Calculated properties

GFN1-xTB (tight binding) gives NbTi3O8 (space group #10) a volume of 9.5 Å³/atom.

r²SCAN gives a sheet of W2S3Se a calculated band gap of 2.04 eV.

MACE-MPA-0+D3(BJ) (machine-learned potential) predicts that Mg4HfSnO8 (space group #10) has a volume of 11.4 Å³/atom.

GGA-PBEsol predicts that Cd4MnSe5 (space group #160) (at a pressure of 1 GPa) has a volume of 27.0 Å³/atom.

SevenNet-l3i5 (machine-learned potential) gives NaBeAs (space group P63/mmc) a volume of 19.1 Å³/atom. As measured, it has a volume of 18.85 Å³/atom (diffraction).

HSE06@PBE gives β-K2Hg3Ge2S8 (+3% strain along [100], no Poisson relaxation) a calculated band gap of 2.42 eV. As measured, unstrained K2Hg3Ge2S8 (monoclinic, C2) has a band gap of 2.7 eV.

r²SCAN predicts that GeSi2N4 (space group #11) has a mean distance from the Ge site to its 4 nearest neighbours of 1.829 Å.

GGA-PBEsol predicts that Be4TeO7 (space group F-43m) (at 12 GPa) has a static permittivity of 6.8.

rigid-ion Morse (force field) gives TiSiO4 (space group #113) a shear modulus (Hill average) of 137.6 GPa, a Young's modulus (Hill average) of 350.6 GPa, an elastic constant C11 of 397.6 GPa, an elastic constant C12 of 145.0 GPa, an elastic constant C13 of 186.2 GPa and an elastic constant C33 of 533.3 GPa.

LDA predicts that NbP (space group #109) ((100) in-plane biaxial strain of -4.5%) (remark: without LO-TO splitting) has a top optical phonon of 428 cm-1. Experimentally, unstrained NbP (I41md) has a highest zone-centre phonon of 391 cm⁻¹ (single crystal, Raman at room temperature).

r²SCAN predicts that Ti3PdSi4 (space group #6) ((001) in-plane biaxial strain of +2%) has a density of states within about 0.2 eV of the Fermi level of 0.588 states/eV per atom, an energy relative to the unstrained cell of 6.577 meV/atom and a mean in-plane stress, positive in tension of 3.807 GPa.

EAM (force field) predicts that Au7Cu3 (space group #5) ((100) in-plane biaxial strain of +3%) has a volume of 15.2 Å³/atom.

LAK predicts that HfWCN (space group #156) has a density of states within about 0.2 eV of the Fermi level of 0.337 states/eV per atom and a mean Fermi velocity of 4.125 10⁵ m/s.

GGA-PBEsol gives Cd7ZnSe8 (space group P3m1) a lattice constant a of 4.262 Å, a lattice constant c of 27.98 Å, a density of 5.599 g/cm³ and a mean distance to the nearest neighbour of 2.599 Å.

PBEsol+D3(BJ) predicts that InGaAl3As5 (space group #160) has a hole mass (harmonic mean over directions) of 0.135 m_e.

revPBE+D3(BJ) predicts that BiSb3S2Te4 (space group #8) has a calculated band gap of 0.15 eV.

GGA-PBE predicts that PbCuS2 (space group #123) has a density of states within about 0.2 eV of the Fermi level of 0.605 states/eV per atom and a mean Fermi velocity of 4.774 10⁵ m/s.

EAM (force field) predicts that Fe6CoNi (space group #123) has a lowest optical phonon at the zone centre (negative if imaginary) of 104.6 cm⁻¹.

LDA predicts that CdZnHf4O10 (space group #38) has a calculated smallest direct gap of 3.540 eV.

GGA-PBEsol gives YScGaN3 (space group #44) a calculated band gap of 0.86 eV.

r²SCAN predicts that SrAl2TiO6 (space group #123) has a density of 4.830 g/cm³, a mean distance to the nearest neighbour of 1.960 Å, a lattice constant a of 3.665 Å, a lattice constant c of 7.307 Å and a mean distance from the Ti site to its 12 nearest neighbours of 2.475 Å.

GFN1-xTB (tight binding) predicts that In3AuP4 (space group #47) (remark: doubtful: it relaxed to a cell whose proportions differ from the given one's by over 8%) has a volume of 19.2 Å³/atom.

PET-OMAD-S (machine-learned potential) predicts that Pt8GeSi7 (space group #8) ((010) in-plane biaxial strain of -0.5%) has an energy relative to the unstrained cell of 0.495 meV/atom and a mean in-plane stress, positive in tension of -1.033 GPa.

MACE-MPA-0 (machine-learned potential) gives TaNbP2 (space group #166) a bulk modulus of 172 GPa.